Calculated properties

SevenNet-l3i5 (machine-learned potential) run on Ga2TaAsO8 in Cmmm, #65 finished: V/N = 10.7 Å³ per atom
GGA-PBEsol run on Mg3BN3 in P63/mmc, -0.8% biaxial strain in the (10-10) plane finished: energy difference ΔE with respect to the unstrained lattice = 0.901 meV atom⁻¹, mean in-plane stress σ∥ (positive = tensile) = -1.464 GPa
r²SCAN run on SiC in I212121, -1% biaxial strain in the (001) plane finished: maximum first-shell Si–neighbour separation r_max = 2.219 angstrom, out-of-plane strain normal to (001) = 0.688 %
GGA-PBEsol run on Al3PAsSb in P3m1, #156 finished: E_form = -0.32 eV per atom
OFR2 run on high-pressure orthorhombic FeP4 finished: calculated band gap = 0.97 eV; vs experiment: FeP4 (monoclinic, P21/c): band gap = 0.32 eV (300 K, thermal gap, twice the resistivity activation energy, resistivity vs temperature)
GGA-PBEsol run on ordered Mo0.5W0.5Fe4 in Cmmm, #65 (remark: doubtful: it relaxed to a cell whose proportions differ from the given one's by over 8%) finished: ΔH_mix relative to MoFe4 (I4/mmm) and WFe4 (I4/mmm) = 0.179 meV atom⁻¹, Poisson's ratio (Voigt–Reuss–Hill average) = 0.337, speed of sound (longitudinal, polycrystalline) = 5.847 km/s, vt (polycrystal) = 2.898 km/s, Debye temperature from elastic constants = 424.7 K
r²SCAN run on ordered InP0.8As0.2 in I-4m2, #119 finished: elastic tensor component C13 = 51.64 GPa, elastic tensor component C33 = 94.78 GPa, elastic tensor component C44 = 44.47 GPa, Poisson's ratio (Voigt–Reuss–Hill average) = 0.284, Vickers hardness (empirical model) = 5.049 GPa, speed of sound (longitudinal, polycrystalline) = 4.760 km/s
SevenNet-l3i5 (machine-learned potential) run on RbNbO3 in R3m, on the lattice of KNbO3 (remark: without LO-TO splitting) finished: highest-frequency Γ mode without LO–TO splitting = 574 cm-1
rVV10 run on Bi2S2Se in R-3m, +1.6% uniaxial strain along [1-100], other dimensions held (remark: without LO-TO splitting) finished: highest-frequency Γ mode without LO–TO splitting = 235 cm-1
HSE run on MgZnSi2Sb3P in P1, #1 finished: mass density = 4.279 g cm⁻³, mean NN distance = 2.440 angstrom, a-axis lattice constant = 5.994 angstrom, lattice parameter b = 6.092 angstrom, c = 7.113 angstrom, mean nearest-neighbour (NN) distance of phosphorus for a coordination number of 4 = 2.381 angstrom
OFR2 run on molybdenum phosphide (MoP) in P-6m2, #187 finished: DOS near EF (about ±0.4 eV) = 0.412 states/eV per atom
HISS run on iridium nickel silicide (IrNiSi2) in Pmn2_1, #31 finished: DOS near EF (about ±0.2 eV) = 0.105 states/eV per atom
HISS run on vanadium antimonide (VSb2) in I4/mcm, #140 finished: lowest q = 0 optical phonon frequency ν_opt (minus sign if imaginary) = 118.6 cm-1
HSE run on Zr8MgAl in P4/m finished: lowest q = 0 optical phonon frequency ν_opt (minus sign if imaginary) = 82.62 cm-1
HSE run on lutetium gallium aluminum phosphide (LuGa3Al2P6) in P3m1, #156 finished: calculated band gap = 1.74 eV
r²SCAN run on HfRu2Ti in P4/mmm finished: mass density = 11.35 g cm⁻³, mean NN distance = 2.731 angstrom, a-axis lattice constant = 4.452 angstrom, c = 3.164 angstrom, ⟨d⟩ from the Ti site to its 8 NNs = 2.731 angstrom
PET-OMAD-S (machine-learned potential) run on fluorite CdF2 in Fm-3m, #225 finished: V/N = 13.1 Å³ per atom; vs experiment: volume = 13.03 Å³/atom (diffraction)
PET-MAD-S 1.6 (machine-learned potential) run on silver aluminum selenide (AgAlSe2) in Pmn2_1, #31 finished: V/N = 24.9 Å³ per atom; vs experiment: AgAlSe2 (I-42d): volume = 23.83 Å³/atom (diffraction)
PET-OMat-S (machine-learned potential) run on CaSi2Al2 in P4/nmm finished: lowest q = 0 optical phonon frequency ν_opt (minus sign if imaginary) = 70.03 cm-1
GGA-PBEsol run on ordered LaIn0.5Ga0.5 in Fm-3m, #225 (remark: without LO-TO splitting) finished: highest-frequency Γ mode without LO–TO splitting = 121 cm-1
GGA-PBEsol run on thortveitite (Sc2Si2O7) in C2/m, +1.2% biaxial strain in the (001) plane finished: static dielectric constant ε0 = 10.7
HSE run on Hg5S2SeTe2 in C2/m, #12 finished: DOS near EF (about ±0.2 eV) = 0.264 states/eV per atom
MN15-L run on MgSn2S3 in I4/mmm finished: electron band mass = 0.39 m0
r²SCAN+rVV10 run on strontium manganese oxide (Sr2MnO3) in Immm, #71, +1% uniaxial strain along [010], other dimensions held finished: DOS near EF (about ±0.2 eV) = 0.102 states/eV per atom, spin polarization near EF = 4.35 %, maximum site-projected spin moment = 3.240 μ_B